Computed values

crystal  space group  case  measured  theory  remark  result
Li2MgH4  I4/mmm  -  -  r2SCAN  -  density 0.966 g/cm³; mean distance to the nearest neighbour 1.821 Å; lattice constant a 3.684 Å; lattice constant c 10.69 Å; mean distance from the Li site to its 9 nearest neighbours 2.458 Å
L10 NiFe  -  +1% biaxial strain in the (110) plane  unstrained NiFe (P4/mmm): volume = 11.49 Å³/atom (diffraction)  SevenNet-l3i5 (machine-learned potential)  -  volume 11.3 Å³ per atom
CdHg3Te4 (cadmium mercury telluride)  R3m, No. 160  -  -  HSE06  doubtful: it includes the strain energy of another functional's geometry  formation energy -0.35 eV per atom
AgPtAs  F-43m  -  -  HSE03+SOC  without LO-TO splitting  highest zone-center phonon frequency 168 cm⁻¹
PdAgO2 (palladium silver oxide)  P2/m, No. 10  -  -  PBEsol  -  formation energy -0.36 eV per atom
intermetallic TiV3  Fm-3m, No. 225  -  -  PET-MAD-S 1.6 (machine-learned potential)  -  shear modulus (Hill average) 8.78 GPa; Young's modulus (Hill average) 25.75 GPa; elastic constant C11 145.5 GPa; elastic constant C12 116.3 GPa; elastic constant C44 6.17 GPa; Poisson's ratio (Hill average) 0.466
VW2CN2  Amm2, No. 38  on the lattice of NbW2CN2  -  PBEsol+DMFT  -  largest lasting moment of a d shell in the paramagnet 0.130 μB; largest instantaneous moment of a d shell 1.732 μB; mass enhancement of the quasiparticles 1.084
NiCu3  Cmmm  -  -  PBEsol  -  density of states within about 0.2 eV of the Fermi level 0.538 states/eV per atom; mean Fermi velocity 4.708 10⁵ m/s; Drude plasma energy (mean over directions) 6.001 eV; resistivity times mean free path, ρλ (mean over directions) 7.939 10⁻¹⁶ Ω m²; energy relative to the I4/mmm structure -5.06 meV/atom